First-principles data

KSnBr3 (Pnma) was studied in hybrid DFT (HSE06), where its formation energy from the elements equals -1.26 eV atom⁻¹. NbNiSr2O6 (I4/m) (double counting: following, kelvin: 600) was studied in r²SCAN+DMFT at 600 K, where its spectral weight on magnetic ions normalised to the total at the poorer edge of the DMFT energy gap, assigned 0 if there is no gap or a broad band sets it equals 0.00 %. Fluorine in an interstitial position in TaTiAlO6 (P42nm) was studied in r²SCAN, against HSE06's band edges, where its donor ionisation energy (EC − ED) equals 2.04 eV, its acceptor CTL w.r.t. VBM equals 1.62 eV and its energy separation between the deepest defect level and the nearest band edge equals 1.62 eV. Within DFT (r2SCAN), Al3MoNbTiSi3 (Fdd2) is found to have a ρ of 4.97 g/cm3, a formation energy ΔEcp relative to the most competing phases of 133 meV atom⁻¹, a cohesive energy Ec of 5.03 eV atom⁻¹ and a total density of states (TDOS) at EF of 0.34 per eV per atom. Within DFT (r2SCAN), the RuCoP2(111) surface (P21) (spin-unpolarized) is found to have a specific surface energy of 1.51 J m-2. Within r²SCAN+rVV10, ordered Mg0.2Hg0.8S (I-4m2) is found to have an elongation of the Wulff shape of 1, a flatness of the minimum-surface-energy crystal shape of 1.45, a dominant facet family's share of the equilibrium crystal shape (ECS) area of 37 %, a weighted surface energy γ̄ (Wulff shape) of 0.41 J m-2, an energy of formation of a 5 nm nanocrystal of -0.398 eV atom⁻¹ and a sphericity of the Wulff shape of 0.88. RuTaSb (F-43m) was studied in hybrid DFT (HSE06), where its V/N equals 19.2 A^3/atom. PtSc2As (Cmcm) was studied in DFT (r2SCAN), where its net magnetization equals 0.00 μB/atom. CrNi14Si (Pmmm) was studied in DFT (r2SCAN), where its ρ equals 8.75 g/cm3, its formation energy ΔEcp relative to the most competing phases equals 48 meV atom⁻¹, its cohesive energy Ec equals 4.64 eV atom⁻¹ and its total density of states (TDOS) at EF equals 1.07 per eV per atom. Within DFT (r2SCAN), the B2 GaNi(111) surface (Pm-3m) (spin-unpolarized) is found to have a work function φ of 4.64 eV. Within DFT (r2SCAN), the Nd5NSe4(110) surface (P-1) is found to have a work function φ of 2.39 eV. Ti4Y3LuO14 (C2/c) was studied in DFT (r2SCAN), where its ρ equals 5.57 g/cm3, its formation energy ΔEcp relative to the most competing phases equals 11 meV atom⁻¹ and its cohesive energy Ec equals 7.05 eV atom⁻¹. Zr3Ir4Si4 (Immm) was studied in DFT (r2SCAN), where its mean formation energy of a set of vacancies equals 1.94 eV. Within DFT (r2SCAN), the A15 Nb3Ge(321) surface is found to have a specific surface energy of 2.09 J m-2. Within r²SCAN+rVV10, Au2MgSiS4 (I-42m) is found to have a net magnetization of 0.00 μB/atom. Within hybrid DFT (HSE06), MnNi3O6 (R3) is found to have a net magnetization of 0.10 μB/atom. NaPt (P4/mmm) was studied in DFT (r2SCAN), where its net magnetization equals 0.00 μB/atom. the OsRe16MoAs42(100) surface (Cm) was studied in DFT (r2SCAN) (remark: on the second side of (100), next to Mo), where its energy barrier for H2 dissociation from the molecularly adsorbed state (r²SCAN) equals 0.13 eV, its r2SCAN TS energy for H2 dissociation relative to the gas-phase molecule and clean surface equals -0.45 eV and its r2SCAN energy of H2 fragments coadsorbed on neighboring sites equals -0.48 eV. Within hybrid DFT (HSE06), TiGeO4 (I41md) is found to have a V/N of 9.8 A^3/atom. Within DFT (r2SCAN), the (001) surface of CuAl3P2Se2 (P-4m2) (remark: may be polar) is found to have a specific surface energy of 1.22 J m-2. Within r²SCAN+rVV10, InTe2Se (P21/m) is found to have a V/N of 29.9 A^3/atom. Within DFT (r2SCAN), Ti3B27O9N25 (P1) is found to have a compression modulus of 113 GPa. Within r²SCAN+rVV10, the (100) surface of DyO(NO3) (Aem2) (remark: 4f levels left out) is found to have an electron affinity Eea calculated with a semilocal XC functional of 5.03 eV and a depth of the valence band maximum below the vacuum level in semilocal DFT of 8.30 eV. Within DFT (PBEsol), TaC (P63/mmc) is found to have a shear modulus of 185 GPa and a modulus of elasticity of 465 GPa. Measurements on TaC (Fm-3m) find a shear modulus of 216 GPa (room-temperature experiment of Brown et al. 1966) and a Young's modulus of 537 GPa (room-temperature experiment of Brown et al. 1966). Within DFT (r2SCAN), the (310) surface of TiMo2P (I-42m) is found to have a specific surface energy of 2.20 J m-2. Within DFT (r2SCAN), Ir2LaGe2 (I4/mmm) is found to have a mean formation energy of a set of vacancies of 1.37 eV. SnPdPr2O7 (Imma) was studied in DFT (PBEsol), where its ρ equals 7.05 g/cm3. Within DFT (r2SCAN), the NbAlPb2O6(11-26) surface (Fm-3m) is found to have a specific surface energy of 0.94 J m-2. Within DFT (r2SCAN), BiTc3Zr4Ba (P4/nmm) is found to have a ρ of 7.86 g/cm3, a formation energy ΔEcp relative to the most competing phases of 6 meV atom⁻¹, a cohesive energy Ec of 5.63 eV atom⁻¹ and a total density of states (TDOS) at EF of 0.64 per eV per atom. Zn2Pt5Hf (I4/mmm) was studied in DFT (r2SCAN), where its V/N equals 15.2 A^3/atom. CdPtO3 (Pnma) was studied in DFT (r2SCAN), where its formation energy from the elements equals -0.85 eV atom⁻¹. Cu2Pt19Ir3Si12 (P-42m) was studied in DFT (r2SCAN), where its ρ equals 14.46 g/cm3, its formation energy ΔEcp relative to the most competing phases equals 16 meV atom⁻¹, its cohesive energy Ec equals 6.08 eV atom⁻¹ and its total density of states (TDOS) at EF equals 0.27 per eV per atom.